First-principles data

r²SCAN predicts that the (111) facet of orthorhombic YCoC2 in Amm2 (nonmagnetic calculation) has a surface energy γ of 1.6 J m⁻².
r2SCAN+U predicts that trigonal CaMn2F6 in P-3m1 has a V/N of 12 A^3/atom.
GGA-PBEsol gives tetragonal Y2FeRuC2 in P42/mcm a crystal density of 6.44 g/cm3, an energy relative to the most stable decomposition products of 119 meV/atom and a DOS(EF) of 0.61 per eV per atom.
r2SCAN+U predicts that rhombohedral FeRhO3 in R-3 has a crystal density of 6.57 g/cm3.
r²SCAN predicts that AgBI4 in Cmcm has a crystal density of 5.05 g/cm3 and an energy of cohesion of 2.44 eV/atom.
r2SCAN+rVV10 predicts that monoclinic TiCoZnSb2 in P21/m (remark: the magnetic order is undecided) has a magnetization M of 0.2 μB per atom.
r²SCAN gives the (101) facet of tetragonal Lu2Ta3ReRu9Sn5 in I-4m2 a surface energy γ of 2.2 J m⁻².
r²SCAN gives hexagonal FeNi3 in P63/mmc a magnetization M of 1.3 μB per atom. Experiment gives FeNi3 (Cu3Au type, Pm-3m) a saturation moment per atom of 1.2 μB (0 K, ordered state).
r²SCAN gives cubic CsAg in Fm-3m a crystal density of 3.64 g/cm3 and an energy of cohesion of 1.61 eV/atom.
r²SCAN gives monoclinic Li3Be2(PO4)F4 in C2 (nonmagnetic calculation) a calculated minimum direct band gap of 7.31 eV.
r²SCAN gives triclinic CoSc2VN4 in P-1 a calculated band gap of 0.2 eV.
r²SCAN predicts that monoclinic Sc2CrMoN4 in C2 has a V/N of 10 A^3/atom.
r2SCAN+rVV10 gives cubic NpPd2Sb in Fm-3m a magnetization M of 0.0 μB per atom.
r2SCAN+rVV10 predicts that monoclinic Ti2VTeSe4 in C2/m has a crystal density of 5.65 g/cm3, an energy relative to the most stable decomposition products of 33 meV/atom, an energy of cohesion of 4.65 eV/atom and a DOS(EF) of 0.42 per eV per atom.
r²SCAN predicts that Ti3C2 MXene in P63/mmc has a heat of formation of -0.8 eV/atom.
r2SCAN+U gives triclinic V2SiO6 in P1 a crystal density of 3.86 g/cm3 and an energy relative to the most stable decomposition products of 70 meV/atom.
HSE predicts that orthorhombic Ni2O3 in Fdd2 has a heat of formation of -0.9 eV/atom. As measured, Ni2O3 (phase not stated) has a formation enthalpy of -489.5 kJ/mol.
r2SCAN+U gives La3Mn2Os3O14 in C2 a stabilisation energy of the lowest-energy order found (collinear or non-collinear) with respect to the candidate's own magnetic order of 0.0 meV per magnetic atom, a frozen-geometry noncollinear (NCL) energy gain of 0.0 meV per magnetic atom, a noncollinear stabilization energy relative to the most stable collinear configuration of 0.0 meV per magnetic atom, an E(lowest coplanar or collinear) − E(noncoplanar) of 0.0 meV per magnetic atom, an EFM − E_min (minimum over collinear and non-collinear orders) of 174 meV per magnetic atom and a magnetisation μ₀M with spins free to rotate of 0.00 T.
GGA-PBEsol predicts that CsRb5Te3 in Pnma has an incompressibility of 12 GPa.
r2SCAN+rVV10 predicts that hexagonal AgAu5Se3 in P63/mcm has a magnetization M of 0.0 μB per atom.
r2SCAN+rVV10 predicts that the (102) facet of tetragonal LiZn2GaSe4 in I-42m has a surface energy γ of 0.6 J m⁻².
r2SCAN+rVV10 gives monoclinic KYSn4S10 in C2/m a calculated Eg (freestanding monolayer) of 1.96 eV.
r²SCAN predicts that TiNb2O3 in P4/mmm has a crystal density of 6.47 g/cm3, an energy relative to the most stable decomposition products of 20 meV/atom, an energy of cohesion of 6.75 eV/atom and a DOS(EF) of 0.20 per eV per atom.
r²SCAN predicts that rhombohedral MnFe3Si4 in R3 has an incompressibility of 210 GPa.
r2SCAN+rVV10 predicts that trigonal ScIn3S6 in P-31m has a calculated band gap of 1.9 eV.
r²SCAN gives AlCr2V4N7 in R-3m (no spin) a crystal density of 6.16 g/cm3, an energy of cohesion of 5.51 eV/atom and a DOS(EF) of 0.472 per eV per atom.
r²SCAN predicts that tetragonal TlCuFe2Se2S2 in I-4m2 has a crystal density of 5.67 g/cm3 and an energy of cohesion of 3.73 eV/atom.
r2SCAN+rVV10 gives trigonal Ga3Bi5 in P-3m1 a heat of formation of 0.0 eV/atom.
r2SCAN+U gives monoclinic Na2FeRhO6 in P21/c a heat of formation of -1.2 eV/atom.
r²SCAN predicts that the (10-10) facet of hexagonal Rb3AgO in P63/mmc has a valence band maximum below the vacuum level of 2.9 eV.
rev-vdW-DF2 gives monoclinic Rb5K4Pt2C4I5 in C2/m a crystal density of 3.71 g/cm3 and an energy relative to the most stable decomposition products of 32 meV/atom.
r2SCAN+U predicts that tetragonal CuFeO2 in I41cd has a maximum local magnetic moment of 3.71 μB, a saturation magnetisation μ_0M_s of 0.00 T and a min(E_non-FM) − EFM of -188 meV per magnetic atom. As measured, CuFeO2 (delafossite, rhombohedral, R-3m) has a saturation moment per atom of 1.25 μB (powder, in a saturating field, 8 K, pulsed-field magnetization). As measured, CuFeO2 (R-3m) has an ordered moment of 4.4 μB (for Fe, by neutron diffraction).